Calculated properties

Li2TiSiO5 [P4/nmm], gap: HSE06, wavelength: 589, thickness: 500 by an independent-particle absorption spectrum (r2SCAN, shifted to HSE06's gap) -> computed height of the onset of absorption above the band gap 0.51 eV, spread of the onset of absorption between polarisations 0.54 eV, absorption coefficient at 589 nm 0.00 per μm, limiting solar efficiency of a film 500 nm thick 0.0 %, refractive index at 589 nm 1.83, birefringence at 589 nm 0.090
HgBaTe2 [I4/mcm, tetragonal] by hybrid DFT (HSE06) -> volume 33.6 Å³ per atom
MnBaO2 [I-42d, tetragonal] by DFT (r2SCAN) -> largest atomic moment 3.85 μB, magnetisation 0.00 T, lead of parallel spins over the best other order -104 meV per magnetic atom
FeSr2H5 [I4/mmm, tetragonal] by DFT (r2SCAN) -> density 3.89 g/cm³, energy above competing phases 127 meV/atom, cohesive energy 2.94 eV/atom, states at Fermi level 0.12 per eV per atom
AgRhRuBr6 [Fdd2] by r2SCAN+rVV10 -> energy of formation -0.40 eV per atom
Co7Mo6 [R-3m, rhombohedral] by DFT (r2SCAN) -> energy of formation 0.08 eV per atom
GaInCa [P6_3/mmc, hexagonal], no spin by DFT (r2SCAN) -> volume 24.5 Å³ per atom
Ni5F12 [P312, trigonal] by r2SCAN+U -> computed least direct gap 1.36 eV
PdCoRb2F6 [C2/m, monoclinic] by r2SCAN+U -> computed band gap 1.76 eV
Pb2BaBrF5 [P4/nmm, tetragonal] by DFT (r2SCAN) -> net moment 0.00 μB per atom
Os2U2C [Pmmm, orthorhombic] by DFT (r2SCAN) -> bulk modulus 191 GPa
RhTaSb [F-43m, cubic] by DFT (r2SCAN) -> computed band gap 0.00 eV
Mn5F12 [C2/m, monoclinic] by DFT (r2SCAN) -> largest atomic moment 4.15 μB, magnetisation 0.00 T, lead of parallel spins over the best other order -2 meV per magnetic atom
Nb3Mo4N5 [P-6m2] by DFT (r2SCAN) -> density 8.85 g/cm³, cohesive energy 6.30 eV/atom, states at Fermi level 0.38 per eV per atom
MgH2F10B2 [P2_1/c, monoclinic] by r2SCAN+rVV10 -> computed band gap 8.96 eV
CoNbH3 [Cmcm, orthorhombic] by DFT (r2SCAN) -> energy of formation -0.13 eV per atom
SnCo4Hf3 [P4/mmm, tetragonal] by DFT (r2SCAN) -> density 11.85 g/cm³, energy above competing phases 29 meV/atom, cohesive energy 5.53 eV/atom, states at Fermi level 0.30 per eV per atom
CoTiH3 [Cmcm, orthorhombic] by DFT (r2SCAN) -> largest atomic moment 1.00 μB, magnetisation 0.00 T, size of the spin polarisation at Fermi level 0.0 %, lead of parallel spins over the best other order -28 meV per magnetic atom
CrPd2Cs2S4 [Cmcm, orthorhombic] by DFT (PBE) -> net moment 0.00 μB per atom
Bi9Pb2In9 [Pmm2, orthorhombic] by DFT (r2SCAN) -> computed band gap 0.00 eV
NaAu(CN)2 [R-3m] by r2SCANh -> computed least direct gap 3.22 eV, computed band gap with spin-orbit coupling 2.99 eV, density 4.45 g/cm³
MnSr4O6 [I4/mmm, tetragonal] by DFT (r2SCAN) -> density 5.23 g/cm³, energy above competing phases 5 meV/atom, cohesive energy 5.34 eV/atom
NaBO2 [Pa-3, cubic] by DFT (PBE) -> volume 13.7 Å³ per atom [measured: NaBO2 (R-3c): volume = 11.08 Å³/atom (diffraction)]
Sr2MnO3F [P4/nmm] by r2SCAN+U -> net moment 0.00 μB per atom
Mn2CoCuSe4 [I-4, tetragonal] by hybrid DFT (HSE06) -> band gap by HSE06 0.00 eV
LiSr2AlO4 [I-4] by hybrid DFT (HSE06) -> computed band gap 5.63 eV
Ni5CaSi3 [Cmcm, orthorhombic], compare: mixture by LDA against the same mixture -> energy in LDA above the mixture of its competing phases -3 meV per atom
Zr2CN [R-3m, rhombohedral] by DFT (PBE) -> bulk modulus 237 GPa
K2Mn5Cl12 [C2/m] by r2SCAN+U+rVV10 -> computed band gap 4.03 eV
Ta3Gd2CN4 [P6_3/mmc, hexagonal] by DFT (r2SCAN) -> net moment 0.00 μB per atom
ordered PtSn0.5Si0.5 [P2_1/c, monoclinic] by DFT (r2SCAN) -> volume 17.5 Å³ per atom
TaAu2RbTe4 [P2, monoclinic] by hybrid DFT (HSE06) -> computed band gap 1.23 eV